DFT results

monoclinic NaKH₂O₂ (Pm, No. 6) was studied in MACE-MPA-0 (machine-learned potential) (remark: without LO-TO splitting), where its highest Γ-point phonon frequency equals 3718 cm-1.
trigonal Al₂InP₃ (P3m1, No. 156) was studied in DFT-PBEsol, where its electron band mass equals 0.34 mₑ.
NbPt3 (Pm-3m) was studied in DFT-PBEsol, where its bulk modulus equals 281 GPa.
Within PET-OMAD-S (machine-learned potential), Zr2CS MAX phase (P63/mmc) (+2.4% biaxial strain in the (11-20) plane) is found to have a volume of 15.5 Å^3/atom. As measured, unstrained Zr2CS (P63/mmc) has a volume of 15.12 Å³/atom (diffraction).
Within DFT-PBEsol, TiSi (Cmmm) (+1% biaxial strain in the (010) plane, other dimensions held) (remark: without LO-TO splitting) is found to have a highest Γ-point phonon frequency of 349 cm-1.
trigonal HgCdSe₂ (P3m1, No. 156) (-4.5% biaxial strain in the (11-20) plane) was studied in Stillinger-Weber (force field) (remark: without LO-TO splitting), where its highest Γ-point phonon frequency equals 261 cm-1.
orthorhombic GeSiO₄ (Fmmm, No. 69) (at 8 GPa) was studied in DFT-PBEsol (remark: doubtful), where its orientationally averaged effective hole mass (harmonic average) equals 1.669 mₑ.
rock salt NaBr was studied in DFT-HSE06, where its calculated band-gap energy equals 5.44 eV. In the lab, NaBr (Fm-3m) shows a band gap of 7.4 eV.
Within DFT-PBE, rhombohedral Sc₄GaN₅ (R-3m, No. 166) is found to have an orientationally averaged effective hole mass (harmonic average) of 0.638 mₑ, a VRH shear modulus G of 120.1 GPa, a Hill Young's modulus E_H of 300.0 GPa, a C11 of 396.6 GPa and a C12 of 116.8 GPa.
Within DFT-r2SCAN, monoclinic CoScBaF₇ (C2/c, No. 15) is found to have a maximum local spin moment of 2.750 μB.
orthorhombic InGaAsSb (Pmm2, No. 25) (+2.25% shear strain between [100] and [010]) was studied in DFT-PBE, where its nearest-neighbor distance averaged over all atoms equals 2.625 Å, its minimum distance from Ga to its nearest neighbors equals 2.571 Å and its maximum distance from Ga to its first-shell neighbors equals 2.677 Å.
Within DFT-PBEsol, trigonal InGa₂PSb₂ (P3m1, No. 156) is found to have a volume of 27.6 Å^3/atom.
AlRhCu2 (P4/mmm) was studied in AM05, where its electronic density of states near the Fermi level (within about 0.2 eV) equals 0.258 states/eV per atom and its ⟨v_F⟩ equals 6.307 10⁵ m/s.
trigonal FeCu₂O₂F (P-3m1, No. 164) was studied in DFT-r2SCAN, where its maximum local spin moment equals 4.020 μB.
tetragonal NbZrCN (P4/mmm, No. 123) was studied in DFT-r2SCAN (remark: without LO-TO splitting), where its highest Γ-point phonon frequency equals 575 cm-1.
rhombohedral Nb₃TaC₃ (R3m, No. 160) was studied in DFT-PBE, where its formation energy from the elements equals -0.60 eV per atom.
tetragonal SnFeBa₂O₆ (P4/mmm, No. 123) was studied in DFT-PBE (remark: doubtful), where its electronic density of states near the Fermi level (within about 0.2 eV) equals 0.098 states/eV per atom and its spin polarisation of the electronic states near the Fermi level equals 27.58 %.
Within rev-vdW-DF2, tetragonal H₂O (P4₂nm, No. 102) (+1.2% uniaxial strain along [001]) is found to have an electron band mass of 0.45 mₑ.
Ga4TeSeS2 (P3m1) was studied in PBEsol0, where its calculated E_g^dir equals 1.191 eV.
triclinic Ga₂Cu₂S₃Se (P1, No. 1) (C2 order with 50% unlike pairs) was studied in DFT-PBE, where its calculated band-gap energy equals 0.70 eV. Measurements on CuGaS1.5Se0.5 (alloy, I-42d) find a band gap of 2.29 eV (experimental value quoted from Samanta).
Within GFN1-xTB (tight binding), trigonal GeSi₃C₄ (P3m1, No. 156) (-1% biaxial strain in the (0001) plane) is found to have a ΔE vs. the undeformed cell of 3.441 meV/atom and a mean in-plane normal stress in the tension-positive convention of -4.845 GPa.
rhombohedral Cr₃SbO₇ (R3m, No. 160) was studied in PBE+U, where its volume equals 13.4 Å^3/atom.
A free-standing 2D crystal of GeBiSbTe₄ (+2% biaxial strain in its plane) was studied in DFT (LDA) (remark: doubtful: the gap is so narrow that the bands may be crossed or inverted), where its calculated E_g^dir equals 0.388 eV.
cubic GaPdLi₂ (F-43m, No. 216) was studied in DFT-PBEsol, where its electronic density of states near the Fermi level (within about 0.2 eV) equals 0.361 states/eV per atom, its ⟨v_F⟩ equals 8.565 10⁵ m/s, its intraband plasma frequency ω_p (isotropic average) equals 7.422 eV and its bulk resistivity × MFP, directional mean equals 8.259 10⁻¹⁶ Ω m².
rock salt YAs (Fm-3m, No. 225) (-0.75% uniaxial strain along [001]) was studied in DFT-PBEsol, where its lowest zone-center optical phonon frequency (negative if imaginary) equals 189.0 cm-1.
rhombohedral Zn₄SeTe₃ (R3m, No. 160) was studied in TPSS (remark: doubtful: it includes the strain energy of another functional's geometry), where its formation energy from the elements equals -0.45 eV per atom.
Within PET-MAD-S 1.6 (machine-learned potential), trigonal Sn₄C₃Ge (P3m1, No. 156) (+0.75% biaxial strain in the (11-20) plane) is found to have a ΔE vs. the undeformed cell of 1.262 meV/atom and a mean in-plane normal stress in the tension-positive convention of 1.450 GPa.
Within DFT-PBEsol, hexagonal PdCoSi (P-62m, No. 189) (spins ferromagnetic) is found to have a formation energy from the elements of -0.56 eV per atom.
monoclinic NiPd₂PtSi₄ (Pm, No. 6) (+2% biaxial strain in the (010) plane) was studied in DFT-PBEsol, where its electronic density of states near the Fermi level (within about 0.2 eV) equals 0.296 states/eV per atom, its ΔE vs. the undeformed cell equals 6.643 meV/atom and its mean in-plane normal stress in the tension-positive convention equals 3.163 GPa.
tetragonal Pt₄Eu₃Ge₁₆ (I4/mmm, No. 139) was studied in PBE+U, where its a-axis lattice constant equals 6.464 Å and its unit-cell edge length c equals 23.43 Å.
triclinic CdBaAs₂O₇ (P-1, No. 2) was studied in DFT-PBEsol, where its maximum distance from As to its first-shell neighbors equals 1.794 Å.
Within HSE06@PBE, β-PbO (Pbcm, No. 57) is found to have a calculated E_g^dir of 3.104 eV. In experiments on PbO (P4/nmm), the smallest direct gap is 2.84 eV (300 K, optical absorption).